Formula & Space group & System & Functional & Result & experimental value \\
\hline
cubic TiCoSi & F-43m, no. 216 & - & SevenNet-l3i5 (machine-learned potential) & enthalpy of formation -0.73 eV/atom & - \\
trigonal praseodymium oxysulphide (Pr$_2$O$_2$S) & P-3m1, no. 164 & - & r²SCAN & mean density of states in a window of roughly ±0.2 eV centred on E$_F$ 0.854 states/eV per atom; degree of spin polarisation around E$_F$ 100 %; maximum site-projected spin moment 1.836 μB & - \\
monoclinic ordered BeGeP$_{1.5}$Sb$_{0.5}$ & C2, no. 5 & constrained to the Be$_2$Ge$_2$P$_3$As lattice & TASK & calculated bandgap 0.68 eV & - \\
orthorhombic dipotassium peroxide (KO) & Cmce, no. 64 & uniaxial strain ε = +0.75% along [100] & LDA & m$_h$* (harmonic average over directions) 3.443 m₀; energy relative to the unstrained structure 0.186 meV per atom; σ$_{uniaxial}$ (tensile > 0) 0.469 GPa & - \\
monoclinic Cs$_2$SiS$_3$ & C2/m, no. 12 & uniaxial strain ε = +2% along [100] & PBEsol+D3 & calculated bandgap 2.86 eV & - \\
tetragonal zinc monoselenide (ZnSe) & P4$_2$/mnm, no. 136 & biaxially strained by +0.75% in the (100) plane & HSE06 & volume 24.5 A^3/atom & unstrained ZnSe (F-43m): volume = 22.55 Å³/atom (diffraction) \\
tetragonal ordered Ge$_{0.5}$SiSn$_{0.5}$C & I-4m2, no. 119 & - & PET-MAD-S 1.6 (machine-learned potential) & enthalpy of formation 0.41 eV/atom & - \\
monoclinic C$_4$H$_8$N$_2$O$_3$ & P2$_1$, no. 4 & under 1 GPa & vdW-DF3-opt1 & electron effective mass 2.73 m₀ & - \\
rhombohedral PbZrN$_2$ & R-3m, no. 166 & - & WC & calculated bandgap 0.16 eV & - \\
trigonal HfSn$_2$PtS$_8$ & P3m1, no. 156 & biaxially strained by +2.4% in the (0001) plane & B1WC & calculated lowest direct band-gap energy E$_{dir}$ 2.253 eV; median energy of optical excitations 5.444 eV & - \\
pyrite-type silicon(IV) oxide & - & - & r²SCAN & volume 7.3 A^3/atom & SiO2 (P3221): volume = 12.55 Å³/atom (diffraction) \\
monoclinic tetrafluorogermane (GeF$_4$) & C2/c, no. 15 & - & HSE06+BSE & exciton binding energy (lowest direct state) 3.876 eV; optical gap (lowest bright exciton) 5.155 eV; RI at 589 nm (incl. excitons) 1.413 & - \\